Calculated properties

Formula  Symmetry  Case  Theory  Remark  Result  experiment
YF3  Pmmn  -  HSE06  -  calculated smallest direct gap 9.257 eV  -
Ca-Li-Zn-Al compound Ca2LiZn3Al4  P-4m2  -  r2SCAN  -  density 3.316 g/cm³; mean distance to the nearest neighbour 2.685 Å; lattice constant a 4.147 Å; lattice constant c 11.39 Å; mean distance from the Zn site to its first shell of neighbours 2.595 Å  -
Ir-Al compound Ir3Al  I4/mcm  at p = 10 GPa  PBEsol  -  volume 13.5 Å³ per atom  -
BeSiAs2  Amm2  -  r2SCAN  -  volume 19.0 Å³ per atom  -
Hf-Mn-Cu compound Hf4MnCu  P4/mmm  -  r2SCAN  doubtful: the run may have ended in a false, metastable or unconverged electronic or spin state  net moment 0.00 μB per atom  -
Cu2V2Se3S3  Pm  +0.75% [001] uniaxial strain  optB88-vdW  -  density of states within about 0.2 eV of the Fermi level 0.592 states/eV per atom  -
scandium cobalt aluminum germanide (Sc3CoAl3Ge2)  P-62m  -  HSE06  -  volume 16.7 Å³ per atom  -
rubidium vanadium chloride (RbVCl6)  C2/m  -  rSCAN  doubtful: it includes the strain energy of another functional's geometry  energy of formation -1.46 eV per atom  -
Mn-Pd-Co compound MnPd2Co3  C2/m  -  MACE-MPA-0 (machine-learned potential)  -  volume 13.0 Å³ per atom  -
iron aluminum germanide (Fe6AlGe)  P-6m2  spin-restricted  HSE06  -  calculated band gap 0.00 eV  -
Ag2CuSiS2Se2  C2  -  PET-MAD-S 1.6 (machine-learned potential)  -  shear modulus (Hill average) 17.06 GPa; Young's modulus (Hill average) 46.74 GPa; Poisson's ratio (Hill average) 0.370; longitudinal speed of sound in a polycrystal 4.028 km/s; transverse speed of sound in a polycrystal 1.832 km/s; elastic Debye temperature 220.8 K  -
Ba2GaO3Br  P4/nmm  -  PBEsol  doubtful: the cell is unstable against strain in DFT  shear modulus (Hill average) 29.86 GPa; Young's modulus (Hill average) 73.02 GPa; elastic constant C11 111.3 GPa; elastic constant C12 69.37 GPa; elastic constant C13 25.66 GPa; elastic constant C33 33.25 GPa  -
Lu3CuSiSe7  P63  at the lattice parameters of La3CuSiSe7  PBEsol  -  calculated band gap 1.71 eV  -
Hg5ZnSe5Te  P3  under biaxial strain of +1% in the (0001) plane  HSE06  -  calculated smallest direct gap 0.154 eV  -
Ti-Co compound Ti5Co2  C2/c  at p = 10 GPa  PBEsol  -  volume 13.8 Å³ per atom  -
CdPb3S2SeTe  I4mm  at the lattice parameters of MgPb3S2SeTe  r2SCAN  doubtful: the gap is so narrow that the bands may be crossed or inverted  calculated smallest direct gap 0.852 eV  -
C4H8N10O8  P-1  under biaxial strain of +3% in the (001) plane  r2SCAN+D3(BJ)  -  energy relative to the unstrained cell 1.688 meV/atom; mean in-plane stress, positive in tension 0.922 GPa  -
Ni-In compound NiIn5  I4/mcm  -  N12  -  density of states within about 0.4 eV of the Fermi level 0.374 states/eV per atom  -
strontium hafnium nickel oxide (Sr2HfNiO6)  P4/mmm  under biaxial strain of -0.75% in the (110) plane  PBEsol  -  calculated band gap 0.00 eV  -
Ir7Ge2Si2  P3m1  -  PET-MAD-S 1.6 (machine-learned potential)  -  energy of formation -0.15 eV per atom  -
Sr2IrPt3Al4  P-4m2  -  r2SCAN+SOC  -  volume 19.3 Å³ per atom  -
calcium antimonide (CaSb)  P63/mmc  under biaxial strain of +3% in the (0001) plane  HSE06  -  calculated band gap 0.00 eV  -
NiAg  Pmma  no spin  optB88-vdW  doubtful: it includes the strain energy of another functional's geometry  energy relative to the ferromagnetic start 3.68 meV per Ni atom  -
bismuth telluride (BiTe)  P63/mmc  -  r2SCAN  -  volume 33.1 Å³ per atom  BiTe (P-3m1): volume = 33.94 Å³/atom (diffraction)